Simulation summary

ReTe2Cl12 (P-1), +2.4% uniaxial strain along [001]; rev-vdW-DF2; V/N: 27.1 Å³ per atom [measured: unstrained ReTe2Cl12 (R-3): volume = 28.20 Å³/atom (diffraction)]
AuNdO2 (R-3m); PBEsol+SOC; calculated E<sub>gap</sub>: 0.00 eV
MoCoPt<sub>2</sub> (Pmm2, no. 25), 90° spin spiral; DFT-r2SCAN; DOS near E<sub>F</sub> (about ±0.4 eV): 0.645 states/eV per atom; largest on-site spin moment: 2.171 μ_B
CaInZnSi<sub>2</sub> (I-4m2, no. 119); SCAN; DOS near E<sub>F</sub> (about ±0.2 eV): 0.278 states/eV per atom
C16H8Te3 (P212121); rVV10; formation enthalpy: 0.14 eV atom⁻¹
AgAlP<sub>2</sub>SeS<sub>5</sub> (P1, no. 1); TASK (remark: doubtful); electron band mass: 0.73 m0
Ba<sub>4</sub>Sr<sub>3</sub>MgGe<sub>4</sub> (Pm, no. 6), under biaxial strain of +1.5% in the (001) plane; MACE-MPA-0+D3(BJ) (machine-learned potential); strain energy E<sub>s</sub>: 2.065 meV atom⁻¹; average in-plane stress (σ<sub>xx</sub> + σ<sub>yy</sub>)/2 (tensile > 0): 0.650 GPa
Ag<sub>2</sub>SnPbTe<sub>4</sub> (Fmm2, no. 42), keeping the Ag<sub>2</sub>SnGeTe<sub>4</sub> lattice; vdW-DF3-opt2; DOS near E<sub>F</sub> (about ±0.2 eV): 0.073 states/eV per atom